According to AM05, MnCo2Sn in #123 has a density of states within about 0.4 eV of the Fermi energy of 0.626 states/eV per atom, a spin polarisation of the electronic states near the Fermi level of 25.25 % and a largest local magnetic moment (spin contribution) of 3.184 μB. Experiment gives MnCo2Sn (L2_1, Fm-3m) an ordered moment of 4 μB (for Mn). At the PBEsol level, Ti3ReNi2 in P4/mmm shows a density of states within about 0.4 eV of the Fermi energy of 0.994 states/eV per atom and a max. Γ phonon freq. (computed cell) of 307.2 cm-1. At the SOGGA11 level, Sn2Ge3 in #44 shows a density of states within about 0.4 eV of the Fermi energy of 0.168 states/eV per atom. According to PBEsol, Al2TeSe in #5 has a density of states within about 0.4 eV of the Fermi energy of 0.399 states/eV per atom, a max. Γ phonon freq. (computed cell) of 297.3 cm-1 and an energy relative to the composition-weighted average of AlTe and AlSe in their Fm-3m forms of 17.36 meV/atom. According to r²SCAN, LuTi2Ga4 in I4/mmm has a density of states within about 0.4 eV of the Fermi energy of 0.712 states/eV per atom. At the r2SCAN+SOC level, Ga3N2Sb in #8 shows a density of states within about 0.4 eV of the Fermi energy of 0.166 states/eV per atom. At the PBEsol level, Sn2C9Si in #156 shows a density of states within about 0.4 eV of the Fermi energy of 0.253 states/eV per atom. According to BLYP+U, RuAsO4 in #109 has a density of states within about 0.4 eV of the Fermi energy of 0.395 states/eV per atom. At the r²SCAN level, O3-NaTiO2 shows a density of states within about 0.4 eV of the Fermi energy of 0.498 states/eV per atom. At the r²SCAN level, Ca2HfZrSbP3 in #6 shows a density of states within about 0.4 eV of the Fermi energy of 0.163 states/eV per atom, a max. Γ phonon freq. (computed cell) of 314.7 cm-1 and an energy relative to the composition-weighted average of Ca2HfZrSb4 and Ca2HfZrP4 in their P2/m forms of 46.51 meV/atom. At the HSEsol level, Y8Si5C in #82 (biaxial ε∥ = +2.4%, (001) plane) shows a density of states within about 0.4 eV of the Fermi energy of 0.272 states/eV per atom, a strain-induced change in total energy of 14.98 meV/atom and an avg. in-plane stress (+ = tension) of 4.165 GPa. According to r²SCAN, MnGa4 in Im-3m (at 2 GPa) has a density of states within about 0.4 eV of the Fermi energy of 0.241 states/eV per atom, a max. Γ phonon freq. (computed cell) of 352.7 cm-1 and a largest local magnetic moment (spin contribution) of 1.874 μB. Measurements on MnGa4 (Im-3m) find an ordered moment of 0.8 μB (for Mn, at 1.5 K, by neutron powder diffraction, on a polycrystal). According to PBEsol, VHfMoC3 in #164 has a density of states within about 0.4 eV of the Fermi energy of 0.423 states/eV per atom, an arithmetic mean of the Voigt and Reuss shear moduli of 210.4 GPa, a Young's modulus E in the Hill approximation of 513.8 GPa, an elastic tensor component C11 of 571.3 GPa, an elastic tensor component C12 of 159.2 GPa and an elastic tensor component C13 of 185.6 GPa. According to PBEsol, InAl5P4Sb2 in #156 has a density of states within about 0.4 eV of the Fermi energy of 0.117 states/eV per atom, an arithmetic mean of the Voigt and Reuss shear moduli of 30.87 GPa, a Young's modulus E in the Hill approximation of 80.41 GPa, an elastic tensor component C11 of 112.1 GPa, an elastic tensor component C12 of 44.62 GPa and an elastic tensor component C13 of 41.01 GPa. According to LDA, TiAg in #187 ((1+1) SL) has a density of states within about 0.4 eV of the Fermi energy of 1.099 states/eV per atom. At the r²SCAN level, CuS in #186 (biaxial ε∥ = -2.4%, (0001) plane) shows a density of states within about 0.4 eV of the Fermi energy of 0.731 states/eV per atom and an avg. in-plane stress (+ = tension) of -2.870 GPa. According to r²SCAN, HgO2 in #205 (pressurized to 5 GPa) has a density of states within about 0.4 eV of the Fermi energy of 0.192 states/eV per atom. At the PBEsol+SOC level, FeCo2Ni5 in P2/m shows a density of states within about 0.4 eV of the Fermi energy of 1.186 states/eV per atom, a largest local magnetic moment (spin contribution) of 2.639 μB and a maximum absolute site-resolved orbital moment m_orb of 0.077 μB. According to PBEsol, L10 PtPd (lattice parameters set to MnPd values) has a density of states within about 0.4 eV of the Fermi energy of 1.115 states/eV per atom and a max. Γ phonon freq. (computed cell) of 219.4 cm-1. According to MS0, LaMnRuP2 in #119 has a density of states within about 0.4 eV of the Fermi energy of 0.545 states/eV per atom. According to r2SCAN+SOC, Ti5NbN6 in #164 has a density of states within about 0.4 eV of the Fermi energy of 0.425 states/eV per atom. At the PBEsol level, Zr3ScAu4 in #107 shows a density of states within about 0.4 eV of the Fermi energy of 0.676 states/eV per atom, an arithmetic mean of the Voigt and Reuss shear moduli of 57.82 GPa, a Young's modulus E in the Hill approximation of 151.3 GPa, a max. Γ phonon freq. (computed cell) of 236.6 cm-1, a Poisson's ratio νH in the Hill approximation of 0.309 and a longitudinal wave speed cL in a polycrystal of 4.186 km/s. At the r²SCAN level, hexagonal MgB2 shows a density of states within about 0.4 eV of the Fermi energy of 0.213 states/eV per atom, an unscreened plasma energy averaged over polarisation directions of 7.088 eV, a basal-plane Drude plasma energy ħω_p of 7.254 eV, a ħω_p,c of 6.743 eV, a ρ0λ averaged over transport directions of 9.312 10⁻¹⁶ Ω m² and a resistivity–mean free path product in the basal plane of 8.634 10⁻¹⁶ Ω m². Experiment gives it a plasma energy of 6.3 eV (roughly, along c, from the spectral weight below 1.7 eV, at room temperature, by ellipsometry and reflectivity, on a single crystal) and a plasma energy of 6.3 eV (in the basal plane, 295 K, ellipsometry and reflectivity). According to HSE06, In6AsP2Sb3 in #12 has a density of states within about 0.4 eV of the Fermi energy of 0.384 states/eV per atom. At the HSE06 level, Mg2LaY3 in P4/mmm shows a density of states within about 0.4 eV of the Fermi energy of 1.014 states/eV per atom and an energy relative to the composition-weighted average of MgLa2 and MgY2 in their P4/mmm forms of 5.459 meV/atom. According to HSEsol+SOC, BaIn2 in #194 (remark: doubtful) has a density of states within about 0.4 eV of the Fermi energy of 0.096 states/eV per atom. According to GAM, Sr4NiPtCu2P4 in #44 (remark: doubtful) has a density of states within about 0.4 eV of the Fermi energy of 0.335 states/eV per atom. At the r²SCAN level, YHfTiIr2 in F222 shows a density of states within about 0.4 eV of the Fermi energy of 0.812 states/eV per atom, a max. Γ phonon freq. (computed cell) of 284.6 cm-1 and an energy relative to the composition-weighted average of YTi2Ir2 and YHf2Ir2 in their I4/mmm forms of 22.09 meV/atom. According to r²SCAN, Sr2AgAl in #5 has a density of states within about 0.4 eV of the Fermi energy of 0.744 states/eV per atom. According to PBEsol, AgPS in #62 has a density of states within about 0.4 eV of the Fermi energy of 0.072 states/eV per atom. According to HSE06, TiMo3 in #71 has a density of states within about 0.4 eV of the Fermi energy of 0.663 states/eV per atom and a max. Γ phonon freq. (computed cell) of 310.5 cm-1. At the PBEsol level, PtSe in #131 shows a density of states within about 0.4 eV of the Fermi energy of 0.272 states/eV per atom and a max. Γ phonon freq. (computed cell) of 284.7 cm-1.